First-principles data

BiSbSe3 [P21/m, monoclinic]; PBE+D3(BJ); bulk modulus B_0: 37 GPa
ordered ZnS0.75Te0.25 [Cm, monoclinic]; MACE-MPA-0 (machine-learned potential); bulk modulus B_0: 59 GPa
VTiSi2 [Pmmm, orthorhombic]; PET-OMat-S (machine-learned potential); bulk modulus B_0: 147 GPa
RuNiGa2 [P4/mmm]; DFT-LDA; bulk modulus B_0: 217 GPa
Pt3Pd3Si2 [Pmmm, orthorhombic]; PET-OMat-S (machine-learned potential); bulk modulus B_0: 198 GPa
B2 RuHf [Pm-3m]; DFT (r2SCAN); bulk modulus B_0: 213 GPa
NaTlF4 [R-3m, rhombohedral]; DFT (PBE); bulk modulus B_0: 63 GPa
ZrTaSi4 [Pmma]; SevenNet-0 (machine-learned potential); bulk modulus B_0: 155 GPa
Nb2CrCo3 [P63/mmc]; PET-OMat-S (machine-learned potential); bulk modulus B_0: 201 GPa
YCu [Pm-3m, cubic]; DFT (PBEsol); bulk modulus B_0: 77 GPa; vs experimental value: bulk modulus 70.1 GPa (single crystal, from measured single-crystal elastic constants)
rock-salt yttrium antimonide [Fm-3m, cubic]; DFT (PBE); bulk modulus B_0: 61 GPa; vs experimental value: bulk modulus 58 GPa
AlSb (aluminum antimonide); PET-MAD-S 1.6 (machine-learned potential); bulk modulus B_0: 51 GPa; vs experimental value: bulk modulus 58.2 GPa
Mn2Co2N [Cmmm, orthorhombic]; PET-OMat-S (machine-learned potential); bulk modulus B_0: 165 GPa
CoCl2 [I-42d]; DFT (PBE) (remark: not the ground state); bulk modulus B_0: 7 GPa; vs experimental value: CoCl2 (R-3m): bulk modulus 22.9 GPa
InP (indium phosphide); DFT-LDA; bulk modulus B_0: 73 GPa; vs experimental value: bulk modulus 71 GPa (from measured elastic constants)
Ag2HgSiO4 [Pc, monoclinic]; SevenNet-l3i5 (machine-learned potential); bulk modulus B_0: 75 GPa